Simulation summary

formula	symmetry	system	method	remark	calculated E_gap [eV]	observed
FeRu2OsGeSi3	P21	-	r²SCAN	-	0.00	-
BaCaBe4N4	P4/nbm	-	r²SCAN	-	1.96	-
ferroelectric PbBi2Nb2O9	-	-	r²SCAN	-	2.72	band gap 2.88 eV (Aurivillius, undoped, single-phase)
CdCl2	R-3m	-	HSE06	-	4.92	band gap 6.4 eV (single crystal, near-normal-incidence reflectance)
Na3Ge3SbSi2O14	P321	-	HSE06	-	4.25	-
La2O2(CO3)	C2/c	-	r2SCAN+D4	-	4.36	-
Zn2Sn2Sb3As	C2	-	HSE06	-	0.46	-
Rb2(SH)(SeH)	Pm	-	HSE06	-	3.86	-
Ba7Ca8CdO16	Pmn21	-	r2SCAN0	-	4.03	-
Te2Se	P63mc	-	HSE06	-	0.80	-
CoNi2Bi2S2	I212121	-	r2SCAN+rVV10	-	0.00	-
NdAc3Fe2Ga2O12	R32	-	HSE06	4f levels left out	3.95	-
Ca7Cd4Sb4Te5	P-3m1	-	G0W0 with spin-orbit coupling	-	1.18	-
Na3GaSiO5	Pna21	-	HSE06	-	4.70	-
Ba6Sn7S20	C2/c	-	HSE06	-	2.57	-
BaHgSe2	Pca21	-	r2SCANh	-	2.98	BaHgSe2 (Pmc21): band gap 1.56 eV (optical diffuse reflectance spectroscopy)
KNaCuNbOTe3	P21/c	-	HSE06	-	1.98	-
La6Mg5Be7P6N24	P1	-	HSE06	-	3.87	-
Li3Cu2Al5S10	I-42d	-	DD-RSH-CAM with spin-orbit coupling	-	4.56	-
BaTa10S4	P4/mmm	-	r²SCAN	-	0.00	-
Ti20C16N3	P4/m	no spin	r²SCAN	-	0.00	-
AgBi2Te4	R-3m	-	LDA	-	0.00	-
beta-Zn(OH)Cl	-	-	HSE06	-	5.40	-
fluorite-type AuIn2	-	-	GGA-PBEsol	-	0.00	band gap 0 eV (a metal, no gap)